TiNbSi2 (Immm), +0.5% (001) biaxial strain by GGA-PBEsol => electronic density of states near the Fermi level (within about 0.2 eV) 0.479 states/eV per atom, mean Fermi speed 5.445 10⁵ m/s, energy difference ΔE with respect to the unstrained lattice 0.390 meV per atom, mean biaxial stress (tension positive) 0.903 GPa
NiSbTe4 (P2/m), +0.8% (010) biaxial strain by PBE+D3(BJ) => longest Sb bond length in the first coordination shell 3.038 Å, (010) out-of-plane strain -0.599 %
Sc2InGaN4 (I4/mmm), -1.5% (001) biaxial strain by GGA-PBE => (001) out-of-plane strain 1.308 %
Hf3VCN3 (Amm2) by MACE-MPA-0 (machine-learned potential) => atomic volume 11.2 Å^3/atom
3C-SiC, uniaxial strain ε = +1% along [001] by GGA-PBE (remark: without LO-TO splitting) => highest Γ-point phonon frequency 772 1/cm; vs measured: unstrained SiC (3C (zinc blende), F-43m): highest zone-centre phonon 797.5 cm⁻¹ (292 K, FTIR reflectance)
InScAl2O6 (P21/c), +1% biaxial strain in the (001) plane by GGA-PBE (remark: without LO-TO splitting) => highest Γ-point phonon frequency 762 1/cm
AuCu3Sn4 (P2/m), +1% biaxial strain in the (001) plane by MACE-MPA-0 (machine-learned potential) => atomic volume 20.7 Å^3/atom
Cu2F3 (R-3c) by HSEsol => total magnetic moment per atom 0.20 Bohr magnetons per atom
grattarolaite (Fe3PO7) (R3m), -2.25% biaxial strain in the (0001) plane, other dimensions held by HSEsol (remark: not the ground state) => computed electronic band gap 3.12 eV
ZrV4N5 (Immm), +1.2% uniaxial strain along [100] by MACE-MPA-0 (machine-learned potential) => atomic volume 9.5 Å^3/atom
WSSe, 2D sheet, under an in-plane biaxial strain of +2% by GFN1-xTB (tight binding) => lowest zone-center optical phonon frequency (negative if imaginary) 207.8 1/cm
HfNbIr2O8 (C2/m) by SevenNet-0 (machine-learned potential) (remark: without LO-TO splitting) => highest Γ-point phonon frequency 674 1/cm
ScInN2 (R-3m) by PET-OMat-S+D3(BJ) (machine-learned potential) => formation energy from the elements -0.97 eV atom⁻¹
CdZnTe2 (P3m1) by GGA-PBEsol (remark: without LO-TO splitting) => highest Γ-point phonon frequency 186 1/cm
FeCl3 (Pm-3m), under 6 GPa by SevenNet-0 (machine-learned potential) => atomic volume 20.7 Å^3/atom; vs measured: FeCl3 (R-3) at ambient pressure: volume 23.04 Å³/atom (diffraction)
HfSe2 (Pa-3) by PBE+D3(BJ) (remark: doubtful: the gap is so narrow that the bands may be crossed or inverted) => computed electronic band gap 0.02 eV; vs measured: HfSe2 (P-3m1): band gap 1.1 eV
PbHfS3 (Pnma), -1.5% strain along the [010] axis, no transverse cell relaxation by GLLB-SC => computed min. direct gap 2.525 eV
TaVN2 (Amm2), -0.8% (001) biaxial strain by PET-OMat-S (machine-learned potential) => atomic volume 9.7 Å^3/atom
TaNbN2 (P-6m2), +1.5% (0001) biaxial strain by GGA-PBEsol => a-axis length 2.996 Å, c lattice constant 5.491 Å, crystal density 11.74 g/cm3, average nearest-neighbor distance 2.206 Å, shortest N–neighbor distance in the first coordination shell 2.204 Å, longest N bond length in the first coordination shell 2.213 Å
orthorhombic LaMnO3, -1.6% (001) biaxial strain by r2SCAN meta-GGA => a-axis length 5.449 Å, unit-cell parameter b 7.714 Å, c lattice constant 5.621 Å, crystal density 6.799 g/cm3, average nearest-neighbor distance 2.066 Å, shortest La–neighbor distance in the first coordination shell 2.415 Å; vs measured: LaMnO3 (Pnma): a = 5.747, b = 7.693, c = 5.537 Å (298 K, diffraction, on the paper's own axes); unstrained LaMnO3 (Pnma): density 6600 kg/m³ (298 K, from lattice constants)
Mo4S7Se (P3m1), under 4 GPa by GFN1-xTB (tight binding) (remark: doubtful: it relaxed to a cell whose proportions differ from the given one's by over 8%) => hole effective mass m_h* harmonically averaged over directions 0.918 m_e
YPt2Ga2 (I4/mmm), -4.5% (110) biaxial strain, out-of-plane dimension fixed by GGA-PBE (remark: doubtful) => energy difference ΔE with respect to the unstrained lattice 79.91 meV per atom
Y2TlGaO6 (R3) by MACE-MPA-0 (machine-learned potential) (remark: without LO-TO splitting) => highest Γ-point phonon frequency 561 1/cm
MgZnSc4O8 (F-43m) by GGA-PBEsol => atomic volume 11.8 Å^3/atom
beta-HgS by B3LYP => computed electronic band gap 0.54 eV; vs measured: HgS (F-43m): optical gap 0.54 eV (film, absorption edge from transmission and reflection)
LaY (P-6m2) by DFT-LDA => electronic density of states near the Fermi level (within about 0.2 eV) 1.688 states/eV per atom, mean Fermi speed 2.981 10⁵ m/s
PbZnSe2 (R-3m) by AM05 => electronic density of states near the Fermi level (within about 0.2 eV) 0.030 states/eV per atom
AuGaSTe (Aem2) by GGA-PBEsol => electronic density of states near the Fermi level (within about 0.4 eV) 0.130 states/eV per atom
rutile-type SiO2 by PBE+U => atomic volume 8.0 Å^3/atom; vs measured: volume 7.79 Å³/atom (diffraction)
L12 Ni3Al, uniaxial strain ε = +2.4% along [001] by MACE-MPA-0 (machine-learned potential) => energy difference ΔE with respect to the unstrained lattice 2.018 meV per atom, uniaxial tensile stress (negative in compression) 2.651 GPa
Cs4RhCuC4 (P-3m1), +4.5% (11-20) biaxial strain, out-of-plane dimension fixed by GGA-PBEsol (remark: doubtful) => electron effective mass m* 0.61 m_e
AlBN2 (P-6m2), at 4 GPa by PBE+D3(BJ) => computed electronic band gap 1.94 eV